Simulation summary

Mn3Co4 (space group R-3m), -1% biaxial strain in the (0001) plane | MEAM (force field) | volume per atom 11.3 Å³/atom
TmVO4 (space group I41/amd), -2% uniaxial strain along [110] | PET-OMat-S (machine-learned potential) | volume per atom 13.3 Å³/atom [lab value: unstrained TmVO4 (I41/amd): volume 12.66 Å³/atom (diffraction)]
K3PCl6 (space group Fm-3m) | GGA-PBEsol | volume per atom 29.3 Å³/atom
NiAg$_{2}$Cu$_{4}$ (space group I4mm, no. 107), -3% equibiaxial strain in (001) | optB88-vdW | DOS near E$_{F}$ (about ±0.2 eV) 0.373 states/eV per atom
Pb$_{4}$SSe$_{2}$Te (space group R3m, no. 160), -0.5% equibiaxial strain in (0001) | GGA-PBE | directionally averaged hole effective mass (harmonic mean) 0.137 m_e | strain energy 0.343 meV/atom | average in-plane stress (σ$_{xx}$ + σ$_{yy}$)/2 (tensile > 0) -0.346 GPa
Hf2Zr5N7 (space group C2/m), C2/m order with 38% unlike pairs | GGA-PBEsol | ΔE$_{f}$ -1.98 eV per atom
Sr$_{2}$TiSnO$_{6}$ (space group P4/mcc, no. 124) | GGA-PBEsol | volume per atom 12.5 Å³/atom
HfSn$_{3}$O$_{8}$ (space group Pmmm, no. 47), +2.25% shear, axes [100] and [001] | rev-vdW-DF2 | directionally averaged hole effective mass (harmonic mean) 1.661 m_e
alpha-BeO, +0.8% equibiaxial strain in (10$\bar{1}$0) | GGA-PBEsol (remark: without LO-TO splitting) | highest Γ-point phonon frequency 864 1/cm [lab value: unstrained BeO (bromellite, P63mc): highest zone-centre phonon 1097 cm⁻¹ (Raman)]
InGaO3 (space group Cm), +1.6% uniaxial strain along [001] | r²SCAN | volume per atom 12.0 Å³/atom [lab value: unstrained InGaO3 (P63/mmc): volume 11.42 Å³/atom (diffraction)]
In$_{6}$PAs$_{5}$ (space group Cm, no. 8), -1.5% equibiaxial strain in (100) | r²SCAN | volume per atom 27.6 Å³/atom
Cd$_{2}$HgSe$_{3}$ (space group P3m1, no. 156) | r²SCAN | volume per atom 29.2 Å³/atom
TiNb3Li4 (space group Im-3m), -2% biaxial strain in the (111) plane | GGA-PBEsol (remark: without LO-TO splitting) | highest Γ-point phonon frequency 507 1/cm
MgCdZnTe$_{3}$ (space group P3m1, no. 156), +1% equibiaxial strain in (0001) | GGA-PBE | perpendicular strain ε$_{⊥}$ along the (0001) normal -0.691 %
Ti$_{2}$VCN$_{2}$ (space group P$\bar{3}$m1, no. 164), -0.8% strain applied along the [0001] axis | GFN1-xTB (tight binding) | strain energy 0.478 meV/atom | σ (uniaxial, tension positive) -2.434 GPa
ScTaO$_{4}$ (space group P2$_{1}$/c, no. 14) | GGA-PBEsol | softest optical mode frequency at q = 0 (negative if unstable) 79.34 1/cm